{"compound": "Ca2Zn3S4Se", "space_group": "I-4m2", "method": "r²SCAN", "mean electron mass [electron masses]": 0.28}
{"compound": "Pt2CdCu", "space_group": "P4mm", "method": "r²SCAN", "remark": "doubtful", "resistivity at 300 K [μΩ cm]": 6.5}
{"compound": "Mg2AuRh", "space_group": "P4/mmm", "method": "PET-OMAD-S (machine-learned potential)", "energy of formation [eV per atom]": -0.53}
{"compound": "Mg2Cd4TeSSe4", "space_group": "C2/m", "method": "r²SCAN+D3(BJ)", "remark": "doubtful: it includes the strain energy of another functional's geometry", "energy of formation [eV per atom]": -0.87}
{"compound": "GaCl", "space_group": "Cmcm", "system": "ε_[001] = -0.8%, uniaxial", "method": "rVV10", "volume [Å³ per atom]": 25.8}
{"compound": "CdHg2STe2", "space_group": "P3m1", "system": "fixed MgHg2STe2 cell", "method": "LDA", "computed band gap [eV]": 0.00}
{"compound": "Nb2W2MoC5", "space_group": "P3m1", "method": "GGA-PBEsol", "remark": "without LO-TO splitting", "top optical phonon [cm⁻¹]": 730}
{"compound": "NaNO3", "space_group": "R32", "method": "LDA", "energy of formation [eV per atom]": -1.29, "measured": "NaNO3 (R-3c): formation enthalpy -467.85 kJ/mol (298 K)"}
{"compound": "delafossite CuInO2", "space_group": "R-3m", "system": "ε_[0001] = -0.5%, uniaxial", "method": "GGA-PBEsol", "remark": "without LO-TO splitting", "top optical phonon [cm⁻¹]": 667, "measured": "unstrained CuInO2 (3-layer polytype, R-3m): highest zone-centre phonon 678 cm⁻¹ (powder, Raman)"}
{"compound": "Cs2KOBr", "space_group": "P4/mmm", "method": "r²SCAN", "mean electron mass [electron masses]": 0.40}
{"compound": "FrCoF6", "space_group": "R-3", "method": "GGA-PBEsol", "bulk modulus [GPa]": 10}
{"compound": "AuGePSe", "space_group": "R3m", "method": "OFR2", "energy of formation [eV per atom]": -0.01}
{"compound": "MgPt2Sn", "space_group": "I4/mmm", "method": "r²SCAN", "energy of formation [eV per atom]": -0.63}
{"compound": "GaSiS", "space_group": "R-3m", "method": "optPBE-vdW", "energy of formation [eV per atom]": -0.49}
{"compound": "Pt3Al", "space_group": "Pm-3m", "method": "MEAM (force field)", "remark": "without LO-TO splitting", "top optical phonon [cm⁻¹]": 358}
{"compound": "SrGaP", "space_group": "P4/nmm", "method": "LDA", "energy of formation [eV per atom]": -0.74}